Simulation summary

Compound	Symmetry	Theory	Bandgap E_g (QSGW + vertex) [eV]	Vertex-corrected QSGW direct band gap [eV]	observed
rocksalt BaTe	-	QSGW with the vertex	3.12	3.55	-
MgTeO4	P2/c	QSGW with the vertex	5.43	5.53	-
barium bismuth oxide (Ba2Bi2O5)	P21/c	QSGW with the vertex	4.11	4.11	-
sodium tantalum nitride (NaTaN2)	R-3m	QSGW with the vertex	2.67	3.30	-
calcium mercury oxide (CaHgO2)	R-3m	QSGW with the vertex	5.26	5.81	-
indium tin oxide (In4Sn3O12)	P-1	QSGW with the vertex	4.08	4.12	In4Sn3O12 (alloy, R-3): optical gap 3.8 eV (film, UV absorption edge)
pyrite PtN2	-	QSGW with the vertex	2.36	2.70	-
mercury beryllium selenide (Hg4BeSe5)	I-4	QSGW with the vertex	0.86	0.86	-
Li2Ga2TeS3	C2	QSGW with the vertex	4.23	4.23	-
copper cadmium oxide (Cu2CdO4)	I41/a	QSGW with the vertex	1.52	1.52	-
BiGeTe3	R-3	QSGW with the vertex	0.96	0.96	-
wurtz-stannite Li2CdSnS4	-	QSGW with the vertex	3.84	3.84	band gap 3.26 eV (powder, diffuse reflectance), optical gap 3.26 eV (diffuse-reflectance spectroscopy)